Sr₂Pd₃AuGa₄ in P4̄m2, cadmium incorporated on the gallium sublattice (site 1 of 3), 1-in-16 replacement by N12 (remark: doubtful: it includes the strain energy of another functional's geometry) => substitutional energy 0.60 eV
HgSbTeI in Cm, (010) surface plane, thickness t = 6.4 Å by rVV10 (remark: doubtful: it includes the strain energy of another functional's geometry) => surface energy per unit area 0.49 J/m²
W₃MoCr₂ in P4/mmm by HSEsol => calculated electronic band gap 0.00 eV
BeCd₃Te₄ in I4̄2m by MACE-MPA-0 (machine-learned potential) => incompressibility 40 GPa
SrAu2ZnSn in I-4m2, Cu substituting for Zn, 1 in 5 by DFT-r2SCAN => unit-cell edge length a 4.413 Å, cell parameter along the c axis 11.84 Å, mean dopant–neighbour distance over the 4 closest atoms 2.800 Å, relative change in volume per atom -0.564 %
Ca₂Ni₂Ga₃ in C2/m, (100) surface plane, thickness t = 4.5 Å by DFT-r2SCAN => work function 2.59 eV
HfTiNbMn3 in I4/mmm by PET-OMat-S (machine-learned potential) => incompressibility 162 GPa
M-GdTaO₄, scandium incorporated on the gadolinium sublattice, 1-in-4 replacement by N12 => calculated largest spacing between adjacent energy levels near the Fermi level 2.429 eV, calculated energy gap between occupied and unoccupied states 2.429 eV
CaPt₂GeSi in P4/nmm, (100) surface plane, thickness t = 10.6 Å by DFT-PBEsol => calculated electronic band gap 0.00 eV
PbHgZn2Te4 in Pmm2, neutral Te interstitial, 32-atom cell, from the pure elements by DFT-r2SCAN (remark: doubtful: a reported test of magnetic order or of stability may not show what is said of it) => formation energy 0.68 eV
ScHf₄In₅ in P4/mmm, neutral indium-on-scandium antisite defect, pure-element reservoirs, 40-atom supercell by DFT-PBEsol => formation energy 0.77 eV
MgGa₂SiN₄ in I4̄2m, (100) surface plane, thickness t = 11.4 Å by DFT-PBEsol => ionisation energy 5.96 eV
La₂Ni₂Ga in C2/c, zinc incorporated on the gallium sublattice, 1-in-6 replacement by DFT-HSE06 => substitutional energy 0.73 eV
SrAu10Al2 in P-1, Pd substituting for Au (next to 2 Al, 7 Au and 1 Sr), 1 in 20 by MGGAC => electronic DOS in a window of about ±0.4 eV centered on the Fermi energy 0.256 states/eV per atom
NpSb₂ in Cmce by DFT (LDA) => electronic DOS in a window of about ±0.4 eV centered on the Fermi energy 2.413 states/eV per atom, spin polarisation of the electronic states near the Fermi level 85.45 %, maximum site-projected spin moment 3.488 μB; vs experimental value: ordered moment = 1.9 μB (LaSb2 type, for Np)
La₃ScSn₁₂ in P4/mmm, neutral carbon at an interstitial site, pure-element reservoirs, 32-atom supercell by PET-OMAD-S (machine-learned potential) => formation energy 2.11 eV
SnPtSe₄ in P3̄m1 by optB88-vdW => electronic DOS in a window of about ±0.4 eV centered on the Fermi energy 0.199 states/eV per atom
CoAuIn₃ in P3m1, (112̄0) surface plane, thickness t = 4.5 Å by BEEF-vdW => calculated electronic band gap 0.00 eV
Sr₅S₄Se in C2/m, (100) surface plane, thickness t = 18.4 Å by r²SCAN+D3(BJ)-ATM => surface energy per unit area 1.34 J/m²
IrB₃ in P6̄m2, neutral boron monovacancy (6-fold site), 72-atom host supercell by DFT-r2SCAN => average outward breathing displacement of the defect's nearest neighbours 0.002 Å, displacement d_max of the most displaced host atom 0.103 Å
chalcopyrite CuAlTe₂, hafnium incorporated on the aluminum sublattice, 10% Hf-doped by DFT-r2SCAN (remark: doubtful) => calculated largest spacing between adjacent energy levels near the Fermi level 0.762 eV; vs experimental value: undoped CuAlTe2 (I-42d): band gap = 2.06 eV
Sr₂CuGa in R3m, (112̄0) surface plane, thickness t = 4.3 Å by DFT-PBEsol => electronic DOS in a window of about ±0.2 eV centered on the Fermi energy 0.997 states/eV per atom
Rb₂PdBrCl₂I in Amm2 by DFT-HSE06 => calculated electronic band gap 2.37 eV
Ni₆SbTe₂ in I4mm by DFT-r2SCAN => enthalpy of formation -0.13 eV per atom
MgZn₅S₅Se in R3m, neutral sulfur monovacancy (site 4 of 5), 36-atom host supercell by r²SCANh => calculated largest spacing between adjacent energy levels near the Fermi level 2.628 eV, calculated energy gap between occupied and unoccupied states 2.628 eV
Hf₃NbMn₈ in R3m, neutral manganese monovacancy (site 1 of 4), 36-atom host supercell by DFT-r2SCAN (remark: doubtful) => electronic DOS in a window of about ±0.4 eV centered on the Fermi energy 0.874 states/eV per atom, spin polarisation of the electronic states near the Fermi level -1.27 %, M_tot per cell 25.1 μB, maximum site-projected spin moment 2.761 μB
MgCu2Zn6 in C2/m by DFT-PBEsol => electronic DOS in a window of about ±0.4 eV centered on the Fermi energy 0.274 states/eV per atom
Hf₆InSb in Pm3̄, bismuth incorporated on the antimony sublattice, 1-in-4 replacement by PET-OMat-S (machine-learned potential) => substitutional energy 0.86 eV
Rb₂AsOF₅ in I4mm by DFT (LDA) => enthalpy of formation -2.54 eV per atom
Cu2CdSiSe4 in Pmn21, Ru substituting for Cd, 1 in 4 by DFT-HSE06 => calculated largest spacing between adjacent energy levels near the Fermi level 1.095 eV, calculated energy gap between occupied and unoccupied states 1.095 eV
KTiS₂ in R3m, (112̄0) surface plane, thickness t = 3.5 Å by DFT-PBEsol (remark: doubtful: the cell's symmetry or starting geometry may have kept it from a lower structure) => electronic DOS in a window of about ±0.2 eV centered on the Fermi energy 1.216 states/eV per atom
Au7AgIn6Sn2 in Pmm2, Bi substituting for Sn (next to 2 Ag and 5 Au), 1 in 4 by DFT (LDA) (remark: doubtful: it includes the strain energy of another functional's geometry) => substitutional energy 0.30 eV